## Ga4AlAs3N2 (space group C2), at a pressure of 16 GPa
PET-OMAD-S (machine-learned potential) results
cell volume per atom: 15 A^3/atom

## ZnCd5S4Te2 (space group P1)
HSE06 results
cell volume per atom: 27 A^3/atom

## Ti3S (space group R-3c)
r2SCAN results
cell volume per atom: 17 A^3/atom

## SnHfO3 (space group R3m)
PBEsol results
cell volume per atom: 14 A^3/atom

## FeP (space group Cmcm)
OFR2 results
cell volume per atom: 11 A^3/atom
measured: FeP (Pna21): volume = 11.65 Å³/atom (diffraction)

## P (space group Amm2)
rev-vdW-DF2 results
cell volume per atom: 21 A^3/atom
measured: P (Cmce): volume = 19.03 Å³/atom (293 K, diffraction)

## auricupride (AuCu3)
r2SCAN results
cell volume per atom: 13 A^3/atom
measured: volume = 13.08 Å³/atom (diffraction)

## ScZrSiGeAs2 (space group Pmm2)
r2SCAN-L results
cell volume per atom: 19 A^3/atom

## ScOCl (space group Pmmn)
r2SCAN+D3(BJ) results
cell volume per atom: 18 A^3/atom

## ScAuIn5 (space group P4/mmm)
LDA results
cell volume per atom: 22 A^3/atom

## KNa2POS3 (space group Cm), at a pressure of 1.5 GPa
r2SCAN results
cell volume per atom: 21 A^3/atom

## monoclinic HfMo2O8 (space group C2/c)
PET-OMAD-S (machine-learned potential) results
cell volume per atom: 13 A^3/atom

## BaAgGa3 (space group Fmm2)
r2SCAN results
cell volume per atom: 23 A^3/atom

## InSiS3 (space group P-31m)
LDA results
cell volume per atom: 21 A^3/atom

## YZrSnC (space group P-3m1)
r2SCAN results
cell volume per atom: 20 A^3/atom

## RuPd2PtGe2 (space group P-4m2)
vdW-DF3-opt1 results
cell volume per atom: 16 A^3/atom